Computed values

| Formula | Space group | Case | Theory | Remark | Result | lab value |
|---|---|---|---|---|---|---|
| α-manganese(II) telluride | P6₃/mmc, No. 194 | uniaxial ε_[0001] = -4.5%, ε⊥ = 0 | PW91 | - | net magnetization 0.0 μ_B/atom | - |
| Li₂SbVO₆ | R3̄, No. 148 | - | vdW-DF-C09 | - | ΔEf -2.1 eV per atom | - |
| anatase titania | I4₁/amd, No. 141 | under uniaxial strain of +1% in the [110] direction | SCAN | - | volume 11 Å³/atom | unstrained TiO2 (I41/amd): volume = 12.01 Å³/atom (diffraction) |
| SnSiO₄ | Cmmm, No. 65 | P = 4 GPa | DFT (PBE) | - | maximum first-shell Sn–neighbour separation r_max 2.085 angstrom; relative volume change -1.736 % | - |
| GaNi₂As | Pmn2₁, No. 31 | under uniaxial strain of +2% in the [010] direction | PET-OMAD-S (machine-learned potential) | - | volume 13 Å³/atom | - |
| SnSi₇C₈ | R3m, No. 160 | - | DFT (PBEsol) | without LO-TO splitting | highest Γ-point phonon frequency 942 1/cm | - |
| PbGe₂Te₃ | P3̄m1, No. 164 | under biaxial strain of -0.5% in the (0001) plane | DFT (PBE) | - | (0001) out-of-plane strain 0.415 % | - |
| cubic lanthanum(III) oxide | Ia3̄, No. 206 | - | DFT (PBEsol) | without LO-TO splitting | highest Γ-point phonon frequency 508 1/cm | La2O3 (P-3m1): highest zone-centre phonon = 408 cm⁻¹ (single crystal, Raman spectroscopy) |
| europium(II) telluride (EuTe) | Fm3̄m, No. 225 | - | MACE-MPA-0 (machine-learned potential) | - | volume 35 Å³/atom | volume = 35.68 Å³/atom (diffraction) |
| C₇Si | P3m1, No. 156 | - | DFT (PBE) | - | Debye temperature from elastic wave velocities 1704 K | - |
| AlGaIn₄P₆ | Cm, No. 8 | sheared by +2.25% between the [001] and [010] axes | HSE06@PBE | - | calculated smallest valence-to-conduction band gap at the same k-point 1.738 eV | - |
| SnTiS₃Se | P3m1, No. 156 | under biaxial strain of +0.8% in the (0001) plane | MACE-MPA-0+D3(BJ) (machine-learned potential) | without LO-TO splitting | highest Γ-point phonon frequency 349 1/cm | - |
| PbCdCs₂Br₆ | Fm3̄m, No. 225 | under biaxial strain of +2% in the (001) plane | DFT (PBEsol) | - | electron band mass 0.26 m_e | - |
| Sn₂CdMgBa₄ | R3̄m, No. 166 | - | DFT (PBE) | - | volume 39 Å³/atom | - |
| CoPd2Si6 | P-3m1 | - | PET-OMat-S (machine-learned potential) | - | elastic constant C44 38.84 GPa; ν_VRH 0.368; longitudinal wave speed cL in a polycrystal 5.870 km/s; polycrystalline transverse sound velocity 2.682 km/s; Debye temperature from elastic wave velocities 364.7 K | - |
| ZrHf₃O₈ | P4̄m2, No. 115 | lattice parameters set to Hf₃TiO₈ values | r2SCAN meta-GGA | - | calculated bandgap 5.0 eV | - |